GGA-PBEsol run on chromium(II) chloride (CrCl₂) (space group Pnn2) finished: lattice constant a = 5.943 Å, lattice constant b = 6.452 Å, lattice constant c = 3.365 Å, density = 3.164 g/cm³, mean distance to the nearest neighbour = 2.337 Å, shortest distance from Cl to its first shell of neighbours = 2.337 Å; vs measured: CrCl2 (Pnnm): density = 2.88 g/cm³ (298 K)
PBE0@PBE run on Ga2AlN3 (space group Cm), +1.5% biaxial strain in the (001) plane, other dimensions held finished: calculated band gap = 4.09 eV; vs measured: Ga2AlN3 (alloy, P63mc): band gap = 4.09 eV (film, photoluminescence peak)
DFT-LDA run on hafnium niobium oxide (Hf₃NbO₈) (space group I4̄2m), -1.5% uniaxial strain parallel to [001] (remark: doubtful: the average over energy may be far from the value at the Fermi level itself, and can even change the other way) finished: density of states within about 0.4 eV of the Fermi level = 0.336 states/eV per atom
HSE06@PBE run on Lu₂GaAlS₅O (space group Cm) finished: calculated band gap = 2.01 eV
optB88-vdW run on alpha-pentatantalum trisilicide (remark: doubtful: it includes the strain energy of another functional's geometry) finished: energy of formation = -0.52 eV/atom; vs measured: formation enthalpy = -335.4 kJ/mol
r2SCAN meta-GGA run on tin diselenide (SnSe₂), two-dimensional crystal finished: electron affinity = 5.19 eV
SevenNet-0 (machine-learned potential) run on Pb3CdSn2Se6 (space group Cmmm) finished: energy of formation = -0.51 eV/atom
r2SCAN meta-GGA run on rock-salt HfN (space group Fm-3m), at 10 GPa finished: density of states within about 0.2 eV of the Fermi level = 0.289 states/eV per atom, mean Fermi velocity = 11.32 10⁵ m/s